Mn5Si3C in #193
functional: LDA
E_f: -0.34 eV atom⁻¹

BaNbO2F3 in #129
functional: r²SCAN+rVV10
E_f: -3.57 eV atom⁻¹

YMn2PdO6 in Cmmm
functional: r²SCAN+U
E_f: -2.16 eV atom⁻¹

RbSbO2 in #15
functional: HSE06
E_f: -1.48 eV atom⁻¹

B2 ScPt in Pm-3m, no spin
functional: r2SCAN
E_f: -1.30 eV atom⁻¹
experiment: ScPt (Pm-3m): formation enthalpy -209.6 kJ/mol

CdMn2O4 in I41/a
functional: PBE
E_f: -1.49 eV atom⁻¹

AgAu2RhO4 in C2/m
functional: PBEsol
E_f: -0.34 eV atom⁻¹

Fe4Ni5Ge3 in #119
functional: r2SCAN
E_f: -0.14 eV atom⁻¹

SrAg2SnSe4 in I-42m, no spin
functional: HSEsol
E_f: -0.79 eV atom⁻¹

Cs2MnVF6 in #123
functional: r²SCAN+U
E_f: -3.03 eV atom⁻¹

Co9P4 in Pm-3m
functional: r2SCAN
E_f: -0.29 eV atom⁻¹

TaSCl in #157
functional: r²SCAN+rVV10
E_f: -1.29 eV atom⁻¹

La4BiO4I in #59
functional: r²SCAN+rVV10
E_f: -3.12 eV atom⁻¹

Fe3O3(BO3) in #176
functional: r2SCAN
E_f: -1.89 eV atom⁻¹

BeMnF4 in I-4
functional: PBE
E_f: -2.73 eV atom⁻¹

Rb3CrO(CO3)2 in #10
functional: r²SCAN+U
E_f: -1.92 eV atom⁻¹